Simulation summary

Crystal	Space group	System	lab value	Theory	Result
tetragonal BaZn2Ga2N4	P42/m	temperature: 300	-	hybrid DFT (HSE06)	largest eigenvalue of the κ_l tensor at room temperature (HSE06 + BTE) 9.98 W m⁻¹ K⁻¹; isotopically pure mean κ_L at room temperature (HSE06, BTE) 6.72 W m⁻¹ K⁻¹; 4ph share of the total scattering rate of heat-carrying phonons at room temperature (HSE06 phonon BTE) 8.0 %; phonon MFP at 50% of cumulative κ_L at room temperature from the HSE06 Boltzmann transport equation 43.8 nm; κ_ph(300 K) along a from HSE06 Boltzmann transport calculations 4.87 W m⁻¹ K⁻¹; bb component of the lattice thermal conductivity tensor at room temperature (BTE with HSE06 force constants) 4.87 W m⁻¹ K⁻¹
rhombohedral Ag5Zn3Al3	R3m	-	-	DFT (r2SCAN)	heat of formation -0.03 eV/atom
monoclinic Na2BiInSe4	P2/c	-	-	hybrid DFT (HSE06)	theoretical band gap E_g 1.36 eV
triclinic In6Ga2SeS7	P1	-	-	DFT (r2SCAN)	high-frequency dielectric constant ε_∞ (r2SCAN) 8.37
tetragonal K2NiO2	I4/mmm	-	volume = 20.06 Å³/atom (diffraction)	r2SCAN+U	mean atomic volume 19.7 Å³/atom
orthorhombic HgPdTe	Pnma	-	-	DFT (r2SCAN)	elastic shear modulus 7 GPa; E 19 GPa
orthorhombic SrCr2VO6	Cmc21	-	-	r2SCAN+U	elastic shear modulus 56 GPa; E 144 GPa
ilmenite-type NiMnO3	R-3	transition: Curie	-	HSE06 fit to orders	mean-field Curie temperature from HSE06 energy mapping 296 K; paramagnetic Curie temperature θ_p by energy-mapping analysis with HSE06 -225 K; magnon bandwidth from HSE06 energy mapping 78 meV; spin stiffness D (HSE06, fit to magnetic orderings) 554 meV Å²
monoclinic Ti7Ta3C8	Pm	-	-	DFT (PBEsol)	net magnetic moment μ 0.00 Bohr magnetons per atom
LaSn6Ru3IrTe6	R-3	temperature: 300	-	DFT (r2SCAN)	lattice thermal conductivity along the c axis at room temperature (BTE, r2SCAN) 0.67 W m⁻¹ K⁻¹
GeSi7As6	C2/m	(201) surface	-	DFT (r2SCAN)	surface energy γ 0.19 J m⁻²
(101) tetragonal Mg4Be16Se17S3 surface	P-4m2	-	-	r2SCAN+rVV10	surface energy γ 0.76 J m⁻²